The (11-20) surface of Ge3Si (P3m1) (6.0 Å film, hydrogen-capped) was studied in SCAN, where its ionization energy equals 5.2 eV.

Within PBE, the (11-20) surface of copper indium diselenide (CuInSe2) (No. 156) (d_slab = 8.1 Å) is found to have an ionization energy of 5.1 eV. In the lab, CuInSe2 (I-42d) shows an ionisation energy of 5.65 eV (single crystal, (011) face, photoelectron spectroscopy).